Simulation summary

RPBE predicts that Cu2MnIn (Fm-3m) has a total magnetic moment per atom of 0.96 Bohr magnetons per atom. In the lab, Cu2MnIn (Fm-3m) shows a saturation moment per atom of 0.988 μB (L2_1).

HSEsol predicts that orthorhombic CsPbBr3 (Pnma) (remark: of the electrons alone, at long wavelengths) has a refractive index n of 2.01 and a birefringence Δn of 0.0350.

r²SCAN0 predicts that α-KHF2 (remark: without LO-TO splitting) has an ω_max(Γ) of 1352 cm⁻¹. As measured, KHF2 (I4/mcm) has a highest zone-centre phonon of 1450 cm⁻¹ (infrared absorption between 90 and 293 K).

RPA gives rock-salt CaSe (Fm-3m) (on the r2SCAN+rVV10 structure) a bulk elastic modulus of 53 GPa. When it is measured, the bulk modulus is 52 GPa (298 K, isothermal).

B3LYP predicts that monoclinic Ni3Sn4 (C2/m, #12) has a c33 of 150 GPa, a c44 of 63.1 GPa and a c66 of 42.2 GPa.

SCAN predicts that rock salt BaO has a polycrystalline shear modulus G of 37.9 GPa, a Young's modulus of a randomly oriented polycrystal of 97.6 GPa, an isotropic Poisson's ratio of 0.288, a c11 of 133 GPa, a c12 of 48.5 GPa and a c13 of 48.5 GPa. When it is measured, the shear modulus is 36.7 GPa (rock salt, 280 K, adiabatic, Hill average of single-crystal constants, ultrasonic pulse), the Poisson's ratio is 0.282 (rock salt, 280 K, adiabatic, Hill average of single-crystal constants, ultrasonic pulse), the C11 is 125.7 GPa (single crystal, 293 K, ultrasonic) and the C12 is 48.1 GPa (single crystal, 293 K, ultrasonic).

HSE06+D3 gives spinel MnCr2S4 (remark: D3 may have made this false) a computed VBM–CBM gap of 1.91 eV.

RPBE gives monoclinic K2WO4 (C2/m, #12) an atomic volume of 21.0 Å³/atom. Experimentally, K2WO4 (C2/m) has a volume of 18.36 Å³/atom (diffraction).

HSE06+D3 predicts that tetragonal Sm2Ti2O5S2 (I4/mmm, #139) (remark: 4f levels left out) has a computed VBM–CBM gap of 1.99 eV. Experimentally, it has a band gap of 2.13 eV.

G0W0 and the Wannier-Mott model, for the lowest exciton, which may be dark or indirect predicts that monoclinic Tl2Hg3Te4 (C2/c, #15) (geometry from r2SCAN plus rVV10 nonlocal correlation) (remark: with the binding by the Wannier–Mott model) has a computed Eg (optical) of 1.41 eV. When Tl2Hg3Te4 (C2/c) is measured, the optical gap is 0.9 eV (at an unstated temperature).

r²SCAN-L gives tetragonal KAg2PS4 (I-42m, #121) a computed VBM–CBM gap of 1.37 eV. When it is measured, the optical gap is 2.92 eV (at an unstated temperature, from a Tauc plot).

RPA predicts that spinel Na2WO4 (structure relaxed at the r²SCAN level) has a formation energy of -2.29 eV per atom. Experimentally, Na2WO4 (Fd-3m) has a formation enthalpy of -1546.8 kJ/mol (cubic, 298 K).

r²SCAN+D3 gives sodalite-type Ca4Al6WO16 (I-43m, #217) (remark: D3 may have made this false) a c33 of 115 GPa, a c44 of 56.6 GPa and a c66 of 56.6 GPa.

r²SCAN+rVV10 predicts that cubic FeO (Fm-3m, #225) (remark: in its own antiferromagnetic order) has a total magnetic moment per atom of 0.00 Bohr magnetons per atom.

vdW-DF2 gives C15 ZrCr2 a lattice parameter a of 7.254 angstrom. Experimentally, ZrCr2 (Fd-3m) has a = 7.195 Å (C15).

PBE predicts that BaFeSi4O10 (P4/ncc) has a polycrystalline shear modulus G of 27.1 GPa, a Young's modulus of a randomly oriented polycrystal of 73.3 GPa, an isotropic Poisson's ratio of 0.351, a c11 of 161 GPa, a c12 of 79.1 GPa and a c13 of 52.9 GPa.